Relaxed structures from a DFT study of N on Se's site in GeSe2 (I-42d)

They can include metastable forms and reference structures, such as a clean host or a free molecule. Learned potentials proposed many of the starting structures, and made any amorphous part.

A periodic cell (Ge16NSe31, charge -1), relaxed in r2SCAN+rVV10:
48
Lattice="-11.5864 0 0 0 -11.5864 0 -5.7932 -5.7932 9.6418" pbc="T T T"
Ge -11.601 -5.831 0.03
Ge -5.778 -5.808 0.015
Ge -11.514 -11.315 0.196
Se -1.41 -1.406 1.146
N -10.614 -10.134 1.201
Se -4.336 -10.14 1.209
Se -1.405 -7.284 1.249
Se -7.225 -7.248 1.222
Se -4.335 -4.353 1.214
Se -10.162 -4.349 1.205
Se -7.218 -1.444 1.188
Ge -11.506 -8.947 2.206
Ge -5.787 -8.71 2.424
Ge -11.604 -2.855 2.365
Ge -5.776 -2.883 2.397
Se -10.138 -7.424 3.442
Se -10.127 -13.024 3.569
Se -4.335 -13.031 3.61
Se -13.064 -10.161 3.611
Se -7.189 -10.177 3.642
Se -4.345 -7.266 3.632
Se -13.013 -4.313 3.608
Se -7.226 -4.321 3.6
Ge -14.45 -8.697 4.824
Ge -8.688 -8.726 4.769
Ge -8.704 -2.889 4.788
Ge -2.894 -2.895 4.815
Se -7.27 -13.034 6.01
Se -10.132 -10.149 6.013
Se -7.26 -7.279 6.009
Se -10.118 -4.391 5.954
Se -4.33 -4.335 6.029
Se -13.051 -13.047 6.051
Se -4.324 -10.103 6.079
Se -13.051 -7.224 6.061
Ge -8.694 -11.581 7.233
Ge -8.658 -5.787 7.222
Ge -14.492 -11.593 7.253
Ge -14.478 -5.756 7.275
Se -12.984 -15.898 8.413
Se -7.292 -15.901 8.446
Se -10.118 -13.035 8.45
Se -13.016 -10.163 8.445
Se -7.212 -10.166 8.425
Se -10.139 -7.219 8.41
Se -15.91 -13.044 8.475
Se -15.943 -7.047 8.593
Ge -11.575 -17.361 9.628

A periodic cell (Ge16NSe31, charge +1), relaxed in r2SCAN+rVV10 with forces of up to 0.14 eV/Å left:
48
Lattice="-11.5864 0 0 0 -11.5864 0 -5.7932 -5.7932 9.6418" pbc="T T T"
Ge -5.865 -11.611 0.139
Ge -11.592 -5.784 0.143
Ge -5.653 -5.772 0.071
Se -1.728 -1.429 0.666
Se -1.415 -7.482 1.135
Se -10.268 -4.116 1.247
Se -4.326 -10.22 1.284
Se -7.12 -7.194 1.271
Se -4.161 -4.35 1.26
N -11.004 -10.614 1.356
Se -7.162 -1.602 1.366
Ge -11.721 -2.365 2.13
Ge -11.722 -9.108 2.315
Se -10.259 -11.942 2.454
Ge -5.715 -8.687 2.467
Ge -5.608 -2.962 2.532
Se -10.145 -7.628 3.299
Se -7.146 -10.205 3.599
Se -12.787 -3.923 3.6
Se -4.297 -12.967 3.697
Se -4.304 -7.253 3.698
Se -7.013 -4.506 3.736
Se -13.136 -10.28 3.805
Ge -8.748 -8.878 4.732
Ge -14.388 -14.339 4.898
Ge -14.477 -8.691 4.921
Ge -7.846 -3.401 5.621
Se -7.242 -12.768 5.718
Se -10.057 -4.241 5.853
Se -10.172 -10.251 6.03
Se -7.438 -7.326 5.973
Se -12.999 -7.196 6.031
Se -4.197 -4.311 6.006
Se -12.979 -12.998 6.212
Se -4.292 -10.104 6.233
Ge -8.991 -5.962 7.113
Ge -8.69 -11.634 7.264
Ge -14.401 -5.739 7.274
Ge -14.423 -11.549 7.417
Se -7.472 -15.905 8.108
Se -10.374 -7.299 8.418
Se -15.978 -7.12 8.379
Se -10.101 -13.09 8.469
Se -7.268 -10.215 8.502
Se -13.084 -15.911 8.632
Se -15.856 -12.985 8.646
Se -12.942 -10.112 8.583
Ge -5.916 -17.266 9.469

A periodic cell (Ge16NSe31, charge +3), relaxed in r2SCAN+rVV10 with forces of up to 0.11 eV/Å left:
48
Lattice="-11.5864 0 0 0 -11.5864 0 -5.7932 -5.7932 9.6418" pbc="T T T"
Ge -5.933 -5.851 0.032
Se -4.196 -10.1 1.039
Se -1.573 -1.558 1.015
Se -1.718 -7.19 1.118
Se -7.323 -7.574 1.175
Se -4.399 -4.482 1.183
Se -10.238 -4.441 1.166
Se -7.12 -1.304 1.188
Ge -11.686 -2.94 2.287
Ge -5.711 -2.86 2.317
Ge -5.701 -8.906 2.391
Ge -12.162 -8.181 2.856
N -10.451 -8.21 3.404
Se -9.168 -7.032 3.418
Se -10.252 -13.04 3.452
Se -4.266 -13.027 3.528
Se -7.203 -4.264 3.513
Se -7.084 -10.389 3.623
Se -4.442 -7.361 3.649
Se -13.065 -4.348 3.594
Se -13.083 -10.132 3.721
Ge -8.819 -2.918 4.628
Ge -2.911 -2.896 4.798
Ge -3.089 -8.825 4.939
Ge -8.138 -8.797 4.971
Se -10.167 -4.722 5.564
Se -10.005 -9.972 5.854
Se -13.125 -12.981 6.015
Se -13.097 -7.377 5.971
Se -4.331 -4.381 5.999
Se -7.454 -13.228 6.061
Se -4.507 -10.198 6.193
Se -6.914 -7.11 6.32
Ge -8.833 -11.604 7.147
Ge -8.729 -5.75 7.137
Ge -14.359 -5.714 7.168
Ge -14.619 -11.683 7.319
Se -12.735 -15.866 8.153
Se -7.341 -10.221 8.348
Se -10.107 -7.29 8.295
Se -7.195 -16.009 8.373
Se -10.274 -13.037 8.372
Se -16.081 -13.173 8.469
Se -13.201 -10.215 8.535
Ge -6.167 -6.521 8.817
Se -15.475 -6.937 8.931
Ge -11.454 -5.77 9.508
Ge -5.901 -11.633 9.583

A periodic cell (Ge16NSe31, atomic moments summing to 0.7 μB), relaxed in r2SCAN+rVV10 with forces of up to 0.13 eV/Å left:
48
Lattice="-11.5864 0 0 0 -11.5864 0 -5.7932 -5.7932 9.6418" pbc="T T T"
Ge -5.786 -5.803 -0.001
Ge -0.038 -5.831 0.035
Ge -11.518 -11.316 0.222
N -10.616 -10.135 1.237
Se -4.336 -10.148 1.195
Se -1.426 -7.371 1.187
Se -7.219 -7.251 1.207
Se -10.191 -4.361 1.223
Se -4.343 -4.342 1.189
Se -7.224 -1.449 1.151
Se -1.43 -1.385 1.184
Ge -11.512 -8.959 2.27
Ge -5.773 -8.69 2.409
Ge -11.622 -2.86 2.389
Ge -5.786 -2.877 2.38
Se -10.156 -7.401 3.47
Se -10.144 -13.001 3.563
Se -4.351 -13.035 3.612
Se -7.188 -10.146 3.623
Se -4.292 -7.257 3.599
Se -13.02 -4.328 3.627
Se -7.242 -4.301 3.59
Se -13.052 -10.206 3.653
Ge -8.706 -14.449 4.782
Ge -14.46 -8.72 4.835
Ge -8.682 -8.701 4.774
Ge -2.936 -2.915 4.816
Se -7.257 -13.013 5.991
Se -10.128 -10.144 5.997
Se -7.245 -7.245 5.996
Se -10.113 -4.369 5.958
Se -4.368 -4.374 6.016
Se -13.089 -13.071 6.05
Se -4.345 -10.119 6.076
Se -13.079 -7.238 6.074
Ge -8.697 -11.583 7.222
Ge -8.64 -5.754 7.216
Ge -14.516 -11.601 7.264
Ge -14.502 -5.758 7.287
Se -13.005 -15.896 8.422
Se -7.238 -15.859 8.431
Se -10.134 -13.031 8.425
Se -13.029 -10.162 8.432
Se -7.238 -10.164 8.445
Se -10.092 -7.207 8.417
Se -15.933 -13.056 8.492
Se -15.967 -7.055 8.609
Ge -11.577 -5.778 9.609

A periodic cell (Ge16NSe31, charge +2, atomic moments summing to 0.7 μB), relaxed in r2SCAN+rVV10 with forces of up to 0.14 eV/Å left:
48
Lattice="-11.5864 0 0 0 -11.5864 0 -5.7932 -5.7932 9.6418" pbc="T T T"
Ge -11.591 -5.782 0.085
Ge -5.655 -5.774 0.1
Ge -5.918 -11.594 0.174
Se -1.72 -1.424 0.698
Se -1.392 -7.476 1.102
Se -10.23 -4.14 1.188
Se -4.355 -10.228 1.306
Se -7.145 -7.188 1.282
Se -4.188 -4.312 1.28
Se -7.247 -1.65 1.331
N -10.969 -10.619 1.352
Ge -11.679 -2.417 2.069
Ge -11.671 -9.061 2.294
Se -10.199 -11.877 2.461
Ge -5.733 -8.672 2.482
Ge -5.654 -2.963 2.568
Se -10.12 -7.607 3.32
Se -7.129 -10.201 3.634
Se -12.726 -3.912 3.6
Se -4.311 -12.973 3.701
Se -13.145 -10.26 3.709
Se -4.293 -7.256 3.704
Se -7.037 -4.524 3.764
Ge -8.751 -8.885 4.761
Ge -14.359 -14.325 4.885
Ge -14.447 -8.679 4.925
Ge -7.871 -3.418 5.647
Se -7.249 -12.786 5.734
Se -10.076 -4.261 5.9
Se -10.206 -10.31 5.979
Se -7.448 -7.362 6.037
Se -12.953 -7.182 6.024
Se -4.189 -4.295 5.979
Se -12.941 -12.977 6.19
Se -4.282 -10.085 6.214
Ge -9.024 -5.989 7.148
Ge -14.4 -5.742 7.242
Ge -8.713 -11.646 7.265
Ge -14.397 -11.527 7.383
Se -7.518 -15.93 8.155
Se -15.978 -7.12 8.386
Se -10.104 -13.092 8.501
Se -7.277 -10.204 8.464
Se -10.396 -7.307 8.496
Se -13.123 -15.914 8.636
Se -15.836 -12.964 8.597
Se -12.897 -10.106 8.561
Ge -5.93 -5.687 9.461

A periodic cell (Ge32NSe63, charge -1), relaxed in r2SCAN+rVV10:
96
Lattice="0 -11.5864 -9.6418 -11.5864 0 -9.6418 11.5864 0 -9.6418" pbc="T T T"
Se -1.485 -10.184 -25.341
Ge -2.847 -8.708 -24.137
Se 1.454 -10.158 -22.914
Se -4.303 -10.11 -22.88
Se -1.428 -7.229 -22.93
Ge -2.88 -5.812 -21.703
Ge -8.705 -11.543 -21.627
Se -1.435 -10.154 -20.492
Se -7.226 -10.106 -20.464
Se 4.334 -10.144 -20.492
Se -4.346 -7.235 -20.494
Se 1.438 -7.238 -20.496
Se -1.454 -4.359 -20.487
Ge -5.797 -11.573 -19.282
Ge 5.793 -11.585 -19.295
Ge -5.781 -5.796 -19.268
Ge 0.005 -5.788 -19.283
Ge -11.507 -11.317 -19.077
N -10.594 -10.14 -18.079
Se -4.345 -10.139 -18.077
Se 1.442 -10.14 -18.076
Se 7.221 -10.141 -18.077
Se -7.228 -7.231 -18.063
Se -1.434 -7.247 -18.085
Se 4.359 -7.249 -18.084
Se -4.354 -4.334 -18.058
Se 1.427 -4.342 -18.068
Se -1.41 -1.404 -18.124
Ge -11.505 -8.962 -17.079
Ge -5.801 -8.708 -16.873
Ge 0.002 -8.691 -16.874
Ge 5.791 -8.696 -16.863
Ge -5.798 -2.888 -16.851
Ge -0.02 -2.845 -16.906
Se -10.165 -7.432 -15.82
Se -7.223 -10.178 -15.687
Se -1.435 -10.131 -15.664
Se 4.335 -10.137 -15.664
Se -4.356 -7.269 -15.666
Se 1.457 -7.253 -15.68
Se 7.241 -7.268 -15.656
Se -1.43 -4.306 -15.673
Se 4.34 -4.325 -15.68
Se 1.463 -1.435 -15.7
Se -7.249 -4.318 -15.637
Se -4.356 -1.449 -15.645
Ge -8.704 -8.738 -14.527
Ge -2.893 -8.693 -14.463
Ge 2.893 -8.692 -14.457
Ge -2.896 -2.896 -14.461
Ge 2.879 -2.89 -14.477
Ge -8.698 -2.875 -14.432
Se -4.304 -10.168 -13.275
Se -7.281 -7.265 -13.307
Se -1.462 -7.224 -13.28
Se 4.325 -7.225 -13.268
Se -10.142 -4.343 -13.256
Se -4.337 -4.342 -13.254
Se 1.449 -4.342 -13.254
Se 7.27 -4.345 -13.251
Se 1.454 -10.113 -13.233
Se -1.457 -1.472 -13.23
Se 4.324 -1.469 -13.247
Se -7.28 -1.425 -13.208
Ge -8.702 -5.818 -12.082
Ge -2.9 -5.796 -12.053
Ge -2.893 -0.004 -12.051
Ge 2.892 -0.002 -12.055
Ge -2.849 -11.573 -12.02
Ge 2.878 -5.803 -12.038
Se -4.354 -7.244 -10.866
Se -7.25 -4.378 -10.878
Se 7.239 -1.428 -10.865
Se -1.487 -10.095 -10.817
Se 1.461 -7.26 -10.819
Se -1.433 -4.388 -10.842
Se 4.341 -4.373 -10.835
Se -4.352 -1.429 -10.846
Se 1.458 -1.442 -10.832
Se -10.166 -1.262 -10.694
Ge -5.796 -5.803 -9.661
Ge -0.017 -5.846 -9.61
Ge 0.004 -0.004 -9.637
Se -4.354 -4.356 -8.455
Se -1.404 -7.286 -8.391
Se 1.428 -4.349 -8.446
Se -7.225 -1.454 -8.444
Se -1.433 -1.44 -8.421
Se 4.36 -1.436 -8.424
Ge -5.784 -2.899 -7.244
Ge 0.004 -2.906 -7.229
Se -1.453 -4.338 -6.028
Se -4.347 -1.461 -6.019
Se 1.439 -1.457 -6.018
Ge -2.88 -2.886 -4.811
Se -1.433 -1.464 -3.589

A periodic cell (Ge16NSe31, charge +1), relaxed in r2SCAN+rVV10 with forces of up to 0.14 eV/Å left:
48
Lattice="-11.5864 0 0 0 -11.5864 0 -5.7932 -5.7932 9.6418" pbc="T T T"
Ge -11.49 -5.998 0.019
Ge -5.731 -5.847 0.025
Ge -0.274 -11.058 0.081
N -11.456 -9.413 1.029
Se -1.188 -7.983 0.998
Se -7.169 -1.438 1.117
Se -10.207 -4.413 1.225
Se -4.283 -4.353 1.165
Se -1.508 -1.212 1.202
Se -4.279 -10.177 1.264
Se -7.139 -7.268 1.285
Ge -5.739 -2.886 2.33
Ge -11.645 -2.792 2.275
Ge -5.699 -8.715 2.467
Ge -11.553 -8.967 2.859
Se -10.145 -12.989 3.474
Se -13.046 -4.277 3.484
Se -7.226 -4.305 3.508
Se -4.353 -13.035 3.603
Se -7.16 -10.203 3.606
Se -10.038 -7.4 3.633
Se -4.201 -7.282 3.638
Se -13.081 -10.269 4.005
Ge -8.693 -2.865 4.669
Ge -2.923 -2.915 4.769
Ge -8.54 -8.797 4.902
Ge -14.531 -8.673 5.072
Se -10.151 -4.394 5.758
Se -7.261 -13.008 5.904
Se -13.06 -13.12 6.027
Se -7.175 -7.244 6.035
Se -4.351 -4.356 5.987
Se -10.053 -10.134 6.134
Se -4.385 -10.166 6.216
Se -13.119 -7.23 6.3
Ge -8.741 -5.788 7.071
Ge -14.455 -11.656 7.287
Ge -8.685 -11.703 7.259
Ge -14.479 -5.582 7.371
Se -7.367 -15.765 8.096
Se -12.864 -15.78 8.409
Se -10.091 -7.188 8.39
Se -15.78 -13.187 8.511
Se -10.115 -13.137 8.471
Se -12.987 -10.226 8.46
Se -7.228 -10.367 8.587
Se -15.88 -6.653 8.976
Ge -11.526 -17.325 9.613

A periodic cell (Ge32NSe63, charge +1), relaxed in r2SCAN+rVV10:
96
Lattice="0 -11.5864 -9.6418 -11.5864 0 -9.6418 11.5864 0 -9.6418" pbc="T T T"
Ge 0.048 -8.978 -26.156
Se -1.46 -10.299 -24.987
Ge 2.95 -8.739 -23.996
Ge -2.883 -8.686 -23.936
Se -4.337 -10.136 -22.776
Se 1.497 -10.114 -22.742
Se -1.447 -7.238 -22.747
Ge -2.922 -5.752 -21.624
Ge 2.889 -5.789 -21.635
Se 4.398 -10.178 -20.456
Se -7.178 -10.022 -20.48
Se -1.436 -10.175 -20.391
Se -4.356 -7.188 -20.409
Se 1.457 -7.192 -20.377
Se -1.479 -4.287 -20.448
Ge -5.828 -11.551 -19.269
Ge 5.831 -5.844 -19.292
Ge -0.015 -5.712 -19.247
Se 1.468 -10.157 -18.06
Se 7.299 -10.201 -18.072
Se -1.424 -7.197 -18.051
Se 1.385 -4.164 -18.121
Se -4.397 -10.118 -18.043
Se 4.429 -7.291 -18.048
Se -7.272 -7.177 -18.048
Se -4.378 -4.304 -18.007
Se -1.514 -1.14 -18.004
Ge -5.855 -8.67 -16.872
Ge 0.023 -8.679 -16.895
Ge 5.895 -8.724 -16.86
Ge -0.05 -2.697 -16.921
Ge -5.81 -2.869 -16.778
Se -1.466 -4.204 -15.753
Se -7.346 -10.146 -15.739
Se -1.441 -10.128 -15.723
Se -4.401 -7.25 -15.665
Se 7.445 -7.297 -15.746
Se 1.489 -7.234 -15.722
Se 4.295 -4.305 -15.718
Se 1.422 -1.339 -15.651
Se 4.441 -10.122 -15.621
Se -10.137 -7.357 -15.629
Se -7.249 -4.296 -15.547
Se -4.408 -1.424 -15.526
Ge -2.917 -8.706 -14.534
Ge 2.946 -8.657 -14.508
Ge 8.683 -2.99 -14.521
Ge 2.884 -2.838 -14.51
Ge -8.74 -2.879 -14.36
Ge -2.913 -2.882 -14.412
Se -4.404 -10.177 -13.411
Se -1.46 -7.219 -13.378
Se 1.46 -10.088 -13.327
Se 4.396 -7.207 -13.321
Se 7.228 -4.378 -13.272
Se 1.472 -4.318 -13.296
Se 4.35 -1.442 -13.282
Se -7.24 -7.214 -13.225
Se -10.168 -4.366 -13.189
Se -4.313 -4.367 -13.201
Se -1.469 -1.518 -13.117
Se -7.378 -1.444 -13.046
Ge 8.568 -0.094 -12.203
Ge -2.883 -5.869 -12.064
Ge 2.973 -5.738 -12.122
Ge 2.851 -11.412 -11.951
Ge 2.947 -0.043 -11.99
Ge -2.892 -0.021 -11.945
Se -1.633 -10.057 -11.206
Se 1.586 -7.304 -10.99
Se 7.22 -1.508 -10.877
Se -4.308 -7.311 -10.837
Se -7.193 -4.38 -10.834
Se 4.349 -4.299 -10.842
Se 1.48 -1.487 -10.819
Se -4.383 -1.437 -10.789
Se -1.441 -4.535 -10.706
Se -10.172 -0.94 -10.411
Ge 0.128 -5.983 -9.71
Ge -0.269 -11.08 -9.589
Ge 5.771 -5.737 -9.596
Ge 0.044 -0.046 -9.604
Ge 5.833 -0.046 -9.622
Se -1.139 -7.988 -8.767
N 0.204 -9.419 -8.698
Se -1.39 -1.555 -8.464
Se 1.459 -4.568 -8.355
Se -4.35 -4.373 -8.446
Se -7.251 -1.449 -8.448
Se 4.364 -1.43 -8.38
Ge -5.8 -2.909 -7.273
Ge 0.024 -3.01 -7.241
Se -4.313 -1.513 -6.075
Se -1.426 -4.445 -6.044
Se 1.416 -1.519 -6.03
Se -1.492 -1.502 -3.692

A periodic cell (Ge16NSe31, charge +1), relaxed in r2SCAN+rVV10:
48
Lattice="-11.5864 0 0 0 -11.5864 0 -5.7932 -5.7932 9.6418" pbc="T T T"
Ge -0.291 -11.368 0.343
Se -7.2 -7.259 1.093
Se -4.318 -10.143 1.157
Se -1.447 -7.155 1.185
Se -4.304 -4.359 1.159
Se -10.156 -4.281 1.213
Se -7.171 -1.466 1.162
Se -1.597 -1.5 1.308
N -11.479 -10.232 1.851
Ge -5.805 -8.721 2.313
Ge -11.417 -8.412 2.303
Ge -5.745 -2.915 2.369
Ge -11.629 -2.889 2.461
Se -7.27 -10.156 3.508
Se -4.321 -7.313 3.526
Se -9.88 -7.141 3.486
Se -4.344 -13.091 3.644
Se -10.127 -13.039 3.601
Se -12.439 -10.249 3.551
Se -7.22 -4.328 3.561
Se -13.012 -4.379 3.685
Ge -2.938 -8.799 4.703
Ge -8.572 -8.673 4.794
Ge -8.649 -2.886 4.783
Ge -2.917 -2.955 4.85
Se -4.348 -10.237 5.949
Se -13.049 -13.082 6.037
Se -7.213 -12.994 5.959
Se -10.065 -10.026 6.038
Se -7.14 -7.207 6.003
Se -10.072 -4.373 5.959
Se -4.386 -4.387 6.05
Se -13.181 -7.356 6.068
Ge -14.473 -11.626 7.23
Ge -8.642 -11.551 7.178
Ge -8.618 -5.776 7.201
Ge -14.575 -5.796 7.33
Se -12.952 -15.972 8.339
Se -10.078 -12.992 8.373
Se -13.037 -10.159 8.409
Se -7.182 -10.08 8.358
Se -10.058 -7.236 8.384
Se -7.303 -15.83 8.457
Se -15.963 -13.007 8.475
Se -15.957 -6.915 8.932
Ge -11.545 -11.579 9.588
Ge -5.784 -11.484 9.617
Ge -11.532 -5.825 9.589

A periodic cell (Ge32NSe63, charge +1), relaxed in r2SCAN+rVV10:
96
Lattice="0 -11.5864 -9.6418 -11.5864 0 -9.6418 11.5864 0 -9.6418" pbc="T T T"
N 0.061 -10.23 -27.059
Se -0.863 -10.28 -25.351
Se -1.443 -7.373 -23.096
Se -4.323 -10.209 -23.012
Se 1.474 -10.039 -22.849
Ge -2.864 -5.916 -21.804
Ge 2.883 -11.575 -21.686
Ge 8.668 -11.556 -21.657
Ge 2.873 -5.794 -21.666
Se -4.333 -7.288 -20.555
Se -1.461 -4.45 -20.577
Se 4.341 -10.163 -20.467
Se -7.144 -10.06 -20.476
Se -1.461 -10.124 -20.518
Se 1.437 -7.254 -20.474
Ge -5.771 -11.565 -19.256
Ge -0.021 -11.555 -19.286
Ge -5.717 -5.792 -19.328
Ge -0.02 -5.818 -19.282
Ge 5.767 -5.799 -19.232
Ge 11.239 -11.363 -18.919
Se -4.314 -10.139 -18.051
Se 1.418 -10.118 -18.077
Se 7.151 -10.141 -18.052
Se -7.167 -7.194 -18.095
Se -1.469 -7.237 -18.059
Se -4.346 -4.324 -18.063
Se 1.38 -4.313 -18.097
Se 4.282 -7.228 -18.05
Se -1.631 -1.512 -17.964
Ge -5.77 -8.685 -16.885
Ge -0.029 -8.685 -16.859
Ge 5.673 -8.727 -16.868
Ge -5.845 -2.93 -16.848
Ge -0.062 -2.913 -16.841
Ge 5.825 -2.884 -16.828
Se 7.252 -7.326 -15.764
Se -9.853 -7.184 -15.82
Se -7.238 -10.156 -15.724
Se 4.341 -4.321 -15.658
Se 1.429 -1.472 -15.685
Se 4.269 -10.16 -15.608
Se -1.457 -10.122 -15.635
Se 1.415 -7.25 -15.644
Se -4.364 -7.25 -15.637
Se -1.483 -4.354 -15.617
Se -7.302 -4.299 -15.571
Se -4.459 -1.481 -15.591
Ge 8.683 -8.831 -14.67
Ge -8.596 -8.712 -14.456
Ge 2.884 -2.899 -14.457
Ge -2.906 -8.68 -14.438
Ge 2.822 -8.704 -14.415
Ge -2.947 -2.903 -14.444
Ge -8.745 -2.843 -14.358
Se 7.296 -4.413 -13.314
Se -1.475 -1.443 -13.282
Se 4.308 -1.41 -13.284
Se -4.353 -10.128 -13.246
Se 4.303 -7.286 -13.233
Se -7.23 -7.203 -13.249
Se -1.477 -7.226 -13.225
Se -10.173 -4.343 -13.202
Se -4.373 -4.339 -13.212
Se 1.459 -4.348 -13.234
Se 1.361 -10.075 -13.138
Se -7.413 -1.414 -13.004
Ge -2.898 -0.005 -12.055
Ge -2.928 -5.789 -12.024
Ge 2.909 -5.797 -12.034
Ge 2.795 -11.437 -11.842
Se 4.378 -4.364 -10.861
Se -1.504 -4.285 -10.855
Se 1.403 -1.413 -10.876
Se -4.336 -7.229 -10.768
Se 1.385 -7.175 -10.809
Se -7.261 -4.366 -10.807
Se -4.341 -1.427 -10.834
Se 7.243 -1.446 -10.836
Se -1.613 -10.019 -10.749
Se -10.168 -1.037 -10.283
Ge -0.006 -5.647 -9.652
Ge 5.762 -0.049 -9.628
Se -1.45 -7.12 -8.424
Se -4.36 -4.365 -8.39
Se 1.455 -4.263 -8.422
Se 4.313 -1.481 -8.427
Se -7.197 -1.44 -8.402
Se -1.445 -1.419 -8.425
Ge 0.15 -8.417 -7.331
Ge 0.021 -2.814 -7.195
Se -1.403 -4.276 -5.999
Se -4.327 -1.446 -5.962
Se 1.448 -1.384 -5.962
Ge -2.859 -2.872 -4.771
Se -1.44 -1.423 -3.522

A periodic cell (Ge16NSe31, charge +1), relaxed in r2SCAN+rVV10 with forces of up to 0.11 eV/Å left:
48
Lattice="-11.5864 0 0 0 -11.5864 0 -5.7932 -5.7932 9.6418" pbc="T T T"
Ge -0.081 -5.768 0.031
Ge -11.573 -11.458 0.108
Ge -5.709 -5.753 0.104
Se -4.161 -10.125 1.162
Se -1.734 -7.077 1.192
Se -7.092 -1.42 1.157
Se -1.437 -1.415 1.184
Se -7.076 -7.272 1.337
Se -10.211 -4.445 1.328
Se -4.243 -4.325 1.29
N -11.139 -10.08 1.355
Se -9.767 -8.894 1.973
Ge -12.249 -8.858 2.202
Ge -11.603 -2.852 2.424
Ge -5.693 -2.826 2.432
Ge -5.616 -8.773 2.466
Se -10.104 -12.985 3.534
Se -7.183 -4.253 3.593
Se -4.294 -12.973 3.676
Se -4.264 -7.26 3.714
Se -13.009 -4.241 3.716
Se -6.825 -10.351 3.765
Se -13.108 -10.147 3.912
Ge -8.72 -9.114 4.451
Ge -8.68 -14.437 4.767
Ge -14.475 -14.416 4.907
Ge -14.546 -8.645 5.091
Se -7.526 -7.271 5.468
Se -10.183 -10.211 5.939
Se -10.14 -4.309 5.945
Se -7.263 -13.011 6.027
Se -13.057 -12.949 6.117
Se -4.3 -4.324 6.092
Se -13.009 -7.2 6.161
Se -4.376 -10.054 6.347
Ge -8.701 -5.869 7.018
Ge -8.716 -11.58 7.218
Ge -14.382 -5.655 7.34
Ge -14.495 -11.581 7.418
Se -7.184 -16.044 8.243
Se -10.18 -12.999 8.423
Se -7.295 -10.118 8.432
Se -10.066 -7.244 8.36
Se -12.888 -15.829 8.496
Se -16.014 -13.048 8.528
Se -13.053 -10.151 8.634
Se -15.726 -7.018 8.756
Ge -11.436 -17.348 9.618
